Simulation summary

formula	space group	measured	theory	result
trigonal CaBe2AsP	P3m1	-	diffusion Monte Carlo on cohesion (with LDA's fixed nodes)	DMC cohesive energy 3.70 eV/atom
monoclinic LaGdCoAlO6	Pc	-	r²SCAN+U	ΔE_f -3.10 eV/atom
BaCuH3	P63mc	-	r²SCAN	atomic volume 13.7 Å³/atom
hexagonal K2Au3Tl	P63/mmc	-	r²SCAN	magnetization M 0.00 μB per atom
tetragonal Tl2HgSnSe4	I-42m	band gap = 1.26 eV, density = 7.7871 g/cm³ (tetragonal, X-ray density)	HSE06+D3	computed min. direct gap 0.96 eV; density ρ 8.14 g cm⁻³; energy relative to competing phases -27 meV atom⁻¹
orthorhombic Mo3C2	Cmcm	Mo3C2 (phase not stated): formation enthalpy = -64 kJ/mol	r²SCAN	ΔE_f -0.03 eV/atom
orthorhombic Li3Mg2Cr3O8	F222	-	GGA-PBEsol	density ρ 4.27 g cm⁻³
cubic Cs2NaAl3F12	P4332	-	r²SCAN0	ΔE_f -3.73 eV/atom
orthorhombic LaNd2Ta3O12	Cmc21	-	r²SCAN	density ρ 7.95 g cm⁻³; energy relative to competing phases 31 meV atom⁻¹
orthorhombic Sr3Fe3O8	Cmmm	-	r²SCAN	atomic volume 12.2 Å³/atom
tetragonal Cs2MgI2Cl4	P4/mmm	-	r²SCAN	magnetization M 0.00 μB per atom
NiV3S6	P1	-	r²SCAN	density ρ 4.01 g cm⁻³; energy relative to competing phases 32 meV atom⁻¹; cohesive energy per atom 4.65 eV/atom; DOS(E_F) 0.10 per eV per atom
La2Cu11Zn6	R-3m	-	r²SCAN	ΔE_f -0.17 eV/atom
CsPt3Bi	Cmcm	-	r²SCAN	ΔE_f -0.18 eV/atom
orthorhombic Cs2Rb5Tl2Br9	Amm2	-	r²SCAN+rVV10	computed min. direct gap 3.52 eV
Ca2Pd6Zn11	R-3m	-	r²SCAN	magnetization M 0.00 μB per atom